Within MACE-MPA-0 (machine-learned potential), ScAu2 (I4/mmm) is found to have a volume of 19 A^3/atom.
Experimentally, CaAl2Ge2 (P-3m1) has a volume of 21.68 Å³/atom (293 K, diffraction). Within optB88-vdW, CaAl2Ge2 (P-3m1) is found to have a volume of 22 A^3/atom.
Experimentally, CaZn2P2 (P-3m1) has a volume of 19.31 Å³/atom (diffraction). Within LDA, CaZn2P2 (P-3m1) is found to have a volume of 18 A^3/atom.
When unstrained K2Te (Fm-3m) is measured, the volume is 45.15 Å³/atom (diffraction). Within PET-MAD-S 1.6 (machine-learned potential), antifluorite potassium telluride (+2% isotropic strain within the (001) plane) is found to have a volume of 46 A^3/atom.
KMgP (P4/nmm) was studied in PET-MAD-S 1.6 (machine-learned potential), where its volume equals 25 A^3/atom.
Within PBEsol, FeSi-type ruthenium monosilicide is found to have a volume of 13 A^3/atom.
Measurements on LaMg3 (Fm-3m) find a volume of 26.16 Å³/atom (diffraction). Within PET-OMat-S (machine-learned potential), D03 LaMg3 is found to have a volume of 26 A^3/atom.
In experiments on FeAs2 (Pnnm), the volume is 15.23 Å³/atom (diffraction). FeAs2 (Pnnm) was studied in PBE, where its volume equals 15 A^3/atom.
Within PET-OMAD-S (machine-learned potential), half-Heusler LiCdN (F-43m) is found to have a volume of 12 A^3/atom.
Within PBEsol, NaMg5 (P-62m) is found to have a volume of 24 A^3/atom.
NaS4I (I41/amd) was studied in PBE+D4, where its volume equals 28 A^3/atom.
defect chalcopyrite ZnGa2S4 (I-4) was studied in PET-MAD-S 1.6+D3(BJ) (machine-learned potential), where its volume equals 21 A^3/atom.